Compound	Space group	System	Functional	Result	measured
Ba-Ru-Bi compound BaRuBi2	I4/mmm, #139	-	PBE	density 8.672 g/cm³; mean distance to the nearest neighbour 3.078 Å; lattice constant a 4.634 Å; lattice constant c 23.41 Å; mean distance from the Ru site to its 4 nearest neighbours 2.714 Å	-
PbSi7C5Ge3	Pm, #6	-	PBEsol	density 4.915 g/cm³; mean distance to the nearest neighbour 2.040 Å; lattice constant a 5.823 Å; lattice constant b 3.055 Å; lattice constant c 13.02 Å; β of the conventional cell 96.09 °	-
VSiC2	P3m1, #156	-	PBEsol	density 3.944 g/cm³; mean distance to the nearest neighbour 1.900 Å; lattice constant a 3.111 Å; lattice constant c 10.35 Å; mean distance from the V site to its 4 nearest neighbours 1.941 Å	-
K2TaVS6	P4/mmm	-	LDA	density 4.061 g/cm³; mean distance to the nearest neighbour 2.510 Å; lattice constant a 4.697 Å; lattice constant c 9.312 Å; mean distance from the V site to its 6 nearest neighbours 2.323 Å	-
LaSbTe3	P21/m, #11	-	PBE	density 6.374 g/cm³; mean distance to the nearest neighbour 2.915 Å; lattice constant a 6.145 Å; lattice constant b 7.598 Å; lattice constant c 7.443 Å; β of the conventional cell 105.2 °	-
aluminum gallium nitride AlGa5N6	P31m, #157	-	PBE	density 5.497 g/cm³; mean distance to the nearest neighbour 1.940 Å; lattice constant a 5.547 Å; lattice constant c 5.211 Å; mean distance from the Ga site to its 4 nearest neighbours 1.970 Å	-
Ge3C	P63mc, #186	-	LDA	density 5.733 g/cm³; mean distance to the nearest neighbour 2.104 Å; lattice constant a 3.563 Å; lattice constant c 12.12 Å; mean distance from the C site to its 4 nearest neighbours 2.096 Å	-
Pb3GeSn2	P3m1	-	r2SCAN	density 7.097 g/cm³; mean distance to the nearest neighbour 2.812 Å; lattice constant a 4.657 Å; lattice constant c 11.61 Å; mean distance from the Pb site to its 4 nearest neighbours 2.923 Å	-
Hg4TeSeS2	Fmm2, #42	-	PBEsol	density 9.094 g/cm³; mean distance to the nearest neighbour 2.666 Å; lattice constant a 7.099 Å; lattice constant b 8.742 Å; lattice constant c 12.63 Å; mean distance from the Hg site to its first shell of neighbours 3.122 Å	-
marcasite-type RuP2	Pnnm, #58	-	r2SCAN	density 6.199 g/cm³; mean distance to the nearest neighbour 2.272 Å; lattice constant a 5.111 Å; lattice constant b 5.899 Å; lattice constant c 2.897 Å; mean distance from the P site to its 4 nearest neighbours 2.333 Å	density = 6.256 g/cm³ (loellingite, 298 K), a = 5.117, b = 5.891, c = 2.871 Å (diffraction, on the paper's own axes)
osmium germanide Os2Ge3	P-4c2, #116	-	r2SCAN	density 12.80 g/cm³; mean distance to the nearest neighbour 2.429 Å; lattice constant a 5.778 Å; lattice constant c 9.300 Å; mean distance from the Os site to its first shell of neighbours 2.538 Å	a = 5.713, c = 9.205 Å (diffraction); Os2Ge3 (orthorhombic Ru2Ge3 type, Pbcn): density = 12.82 g/cm³ (X-ray density)
Ca2YCP	P4/mmm, #123	-	r2SCAN	density 3.153 g/cm³; mean distance to the nearest neighbour 2.606 Å; lattice constant a 4.821 Å; lattice constant c 4.805 Å; mean distance from the Ca site to its 2 nearest neighbours 2.411 Å	-
TiWAl4	Amm2	-	r2SCAN	density 6.161 g/cm³; mean distance to the nearest neighbour 2.674 Å; lattice constant a 4.034 Å; lattice constant b 3.821 Å; lattice constant c 11.88 Å; mean distance from the W site to its 12 nearest neighbours 2.783 Å	-
indium gallium aluminum phosphide InGaAlP3	C222, #21	-	PBEsol	density 3.851 g/cm³; mean distance to the nearest neighbour 2.397 Å; lattice constant a 5.586 Å; lattice constant b 16.84 Å; lattice constant c 5.584 Å	-
strontium yttrium gallium oxide SrYGaO4	I4mm, #107	-	PBE	density 5.720 g/cm³; mean distance to the nearest neighbour 2.076 Å; lattice constant a 3.836 Å; lattice constant c 12.24 Å; mean distance from the Sr site to its first shell of neighbours 2.321 Å	-
InScSi2O7	C2	-	PBEsol	density 4.197 g/cm³; mean distance to the nearest neighbour 1.720 Å; lattice constant a 6.571 Å; lattice constant b 8.582 Å; lattice constant c 4.717 Å; β of the conventional cell 102.7 °	-
iridium cobalt platinum silicide IrCo2PtSi4	Pm, #6	-	PBEsol	density 9.871 g/cm³; mean distance to the nearest neighbour 2.316 Å; lattice constant a 5.279 Å; lattice constant b 3.277 Å; lattice constant c 6.005 Å; β of the conventional cell 90.64 °	-
lanthanum bismuth gallium oxide LaBiGa2O6	I-42m, #121	-	r2SCAN	density 8.328 g/cm³; mean distance to the nearest neighbour 2.067 Å; lattice constant a 5.446 Å; lattice constant c 7.844 Å; mean distance from the Bi site to its 4 nearest neighbours 2.434 Å	-
Sb3AsS3	R3m, #160	-	PBEsol	density 4.594 g/cm³; mean distance to the nearest neighbour 2.335 Å; lattice constant a 10.23 Å; lattice constant c 6.418 Å; mean distance from the Sb site to its 3 nearest neighbours 2.750 Å	-
Cu	Fm-3m	-	PBEsol	density 9.306 g/cm³; mean distance to the nearest neighbour 2.522 Å; lattice constant a 3.566 Å; shortest distance from Cu to another atom 2.522 Å	density = 8.93 g/cm³ (fcc), a = 3.61 Å (cubic)
WReSe4	P-6m2	-	PBE+D3(BJ)	density 9.659 g/cm³; mean distance to the nearest neighbour 2.530 Å; lattice constant a 3.279 Å; mean distance from the W site to its 6 nearest neighbours 2.538 Å	-
Ca3PF3	Pm-3m, #221	-	PBE	density 2.320 g/cm³; mean distance to the nearest neighbour 2.651 Å; lattice constant a 5.302 Å; mean distance from the F site to its 4 nearest neighbours 2.651 Å	-
hafnium vanadium carbide Hf4VC5	R-3m, #166	-	PBEsol	density 11.90 g/cm³; mean distance to the nearest neighbour 2.247 Å; lattice constant a 3.200 Å; lattice constant c 38.93 Å; mean distance from the Hf site to its 6 nearest neighbours 2.282 Å	-
tetragonal LaOF	-	-	PBEsol	density 6.208 g/cm³; mean distance to the nearest neighbour 2.363 Å; lattice constant a 3.947 Å; lattice constant c 5.971 Å; mean distance from the F site to its 13 nearest neighbours 2.994 Å	a = 4.091, c = 5.852 Å (γ, tetragonal, stabilised by excess fluoride); LaOF (CaF2 type, Fm-3m): density = 6 g/cm³ (X-ray density from lattice constants, X-ray diffraction)
potassium copper oxide KCuO	P4/mmm, #123	-	PBE	density 3.311 g/cm³; mean distance to the nearest neighbour 2.161 Å; lattice constant a 4.057 Å; lattice constant c 3.615 Å; mean distance from the K site to its 2 nearest neighbours 2.869 Å	KCuO (KAgO type, I-4m2): density = 3.32 g/cm³ (X-ray density)
ordered Ge0.75Sn0.25O2	C2/m, #12	-	r2SCAN	density 6.425 g/cm³; mean distance to the nearest neighbour 1.903 Å; lattice constant a 8.958 Å; lattice constant b 5.939 Å; lattice constant c 4.514 Å; β of the conventional cell 90.81 °	-
dhcp Ag	-	starting from the P63/mmc structure	PBEsol	density 10.72 g/cm³; mean distance to the nearest neighbour 2.865 Å; lattice constant a 2.875 Å; lattice constant c 9.343 Å; shortest distance from Ag to another atom 2.865 Å	a = 2.886, c = 10 Å (diffraction); Ag (fcc, Fm-3m): density = 10.51 g/cm³
TiCO4	P63mc	-	PBEsol	density 2.104 g/cm³; mean distance to the nearest neighbour 1.445 Å; lattice constant a 5.177 Å; lattice constant c 8.423 Å; mean distance from the C site to its 4 nearest neighbours 1.376 Å	-
fluorite-type SrCl2	Fm-3m, #225	-	PBEsol	density 3.193 g/cm³; mean distance to the nearest neighbour 2.991 Å; lattice constant a 6.909 Å; mean distance from the Cl site to its 4 nearest neighbours 2.991 Å	density = 3.052 g/cm³ (cubic, 298 K), a = 7 Å (cubic)
Al3B5P8	P3m1, #156	-	r²SCAN+D3(BJ)	density 2.725 g/cm³; mean distance to the nearest neighbour 2.050 Å; lattice constant a 3.270 Å; lattice constant c 25.19 Å; mean distance from the P site to its first shell of neighbours 2.131 Å	-
Ge4InBi3Te10	Pm, #6	-	r2SCAN	density 6.417 g/cm³; mean distance to the nearest neighbour 2.834 Å; lattice constant a 9.829 Å; lattice constant b 6.049 Å; lattice constant c 10.06 Å; β of the conventional cell 93.29 °	-
hafnium nitride Hf2N	P42/mnm, #136	-	PBEsol	density 13.55 g/cm³; mean distance to the nearest neighbour 2.216 Å; lattice constant a 5.304 Å; lattice constant c 3.232 Å; mean distance from the Hf site to its 3 nearest neighbours 2.224 Å	-